Q: What does r2SCAN+D4 give for rock-salt SrO (space group Fm-3m) (remark: without LO-TO splitting)?
A: The highest Γ-point phonon frequency is 217 1/cm.
In experiments on it, the highest zone-centre phonon is 227 cm⁻¹ (infrared dielectric response).

Q: What does GGA-PBE give for Ag3CuS2 (space group I41/amd)?
A: The lattice parameter a is 8.905 Å and the unit-cell edge length c is 11.651 Å.
Experiment gives it a = 8.663, c = 11.743 Å (jalpaite).

Task: estimate the revTPSS result for alpha-molybdenum disilicide (space group I4/mmm, tetragonal).
Answer: rigidity modulus μ of the isotropic aggregate 195 GPa, isotropic Young's modulus 454 GPa, ν_iso 0.164, elastic constant C11 421 GPa, elastic constant C12 130 GPa and elastic constant C13 98.0 GPa
When it is measured, the shear modulus is 166.5 GPa (tetragonal, about 96% dense, 6.041 g/cc), the Young's modulus is 407 GPa, the Poisson's ratio is 0.165 (tetragonal, about 95% dense, 5.991 g/cc), the C11 is 417 GPa, the C12 is 115 GPa (C11b, single crystal, 0 K values) and the C13 is 87.5 GPa (C11b, single crystal, 0 K values).

Q: What does r2SCANh give for LaPO4 (space group P21/c)?
A: The optical permittivity ε_opt is 3.21.

Task: estimate the GGA-PBE result for xenotime yttrium phosphate (space group I41/amd, tetragonal) (remark: without LO-TO splitting).
Answer: highest Γ-point phonon frequency 1010 1/cm
Measurements on it find a highest zone-centre phonon of 1058 cm⁻¹ (Raman).

Task: estimate the G₀W₀@HSE06 result for Hg7InS6Cl5 (space group P-1) (on the r2SCAN+rVV10 structure).
Answer: calculated bandgap 3.0 eV
As measured, Hg7InS6Cl5 (triclinic) has a band gap of 2.54 eV.

Q: What does PBE0 give for NaOsO3 (space group Pnma)?
A: The lattice parameter a is 5.367 Å, the lattice constant b is 7.562 Å and the unit-cell edge length c is 5.322 Å.
In the lab, it shows a = 5.338, b = 5.383, c = 7.582 Å (orthorhombic perovskite, single crystal, Pbnm setting, single-crystal XRD, on the paper's own axes).

Task: estimate the B3LYP result for kotoite (magnesium orthoborate).
Answer: E_form -2.9 eV/atom